DFT results

Formula, Symmetry, System, Functional, Remark, Result, experiment
WTaS4, "P-6m2, #187", -, rev-vdW-DF2, -, formation enthalpy -1.1 eV atom⁻¹, -
VIr3, Pm-3m, -, DFT-LDA, -, formation enthalpy -0.5 eV atom⁻¹, -
BaSrTi2O6, Cm, -0.5% uniaxial strain along [100], DFT (PBEsol), -, volume per atom 12 Å3/atom, -
AlYO3, P3m1, "+2% biaxial strain in the (0001) plane, other dimensions held", PET-OMat-S (machine-learned potential), -, energy difference ΔE with respect to the unstrained lattice 10.46 meV/atom; average of the two in-plane principal stresses (tension taken as positive) 6.265 GPa, -
HMnO2, "Cmcm, #63", -, DFT (r2SCAN), -, volume per atom 9 Å3/atom, HMnO2 (Pnma): volume = 8.72 Å³/atom (diffraction)
TiPdSi4, "F222, #22", at 20 GPa, r2SCAN+rVV10, -, computed band gap 0.0 eV, -
Li3PS4, I-42m, +1% uniaxial strain along [110], DFT (PBEsol), without LO-TO splitting, maximum zone-center phonon frequency (no LO-TO splitting) 528 cm-1, -
FeNi3Si8, "Cmmm, #65", -, DFT (r2SCAN), -, formation enthalpy -0.4 eV atom⁻¹, -
LaAgO2, "R-3m, #166", -, DFT (PBEsol), -, G_VRH 24.74 GPa; polycrystalline Young's modulus (Hill) 68.68 GPa; C11 153.8 GPa; C12 65.87 GPa; C13 72.55 GPa, -
PbSrZr2O6, Cmmm, on the lattice of BaSrZr2O6, DFT (PBEsol), -, computed band gap 3.0 eV, -
Os2AuZn4Ga, "R-3m, #166", -, DFT (PBE), -, theoretical density 12.88 g/cm3; average nearest-neighbor distance ⟨d_NN⟩ 2.638 Å; lattice parameter along the a axis 4.357 Å; average distance from the Au site to its 8 nearest neighbors 2.660 Å, -
Tl2Pb2CuO6, "I4/mmm, #139", at 2.5 GPa, PET-MAD-S 1.6 (machine-learned potential), -, volume per atom 14 Å3/atom, -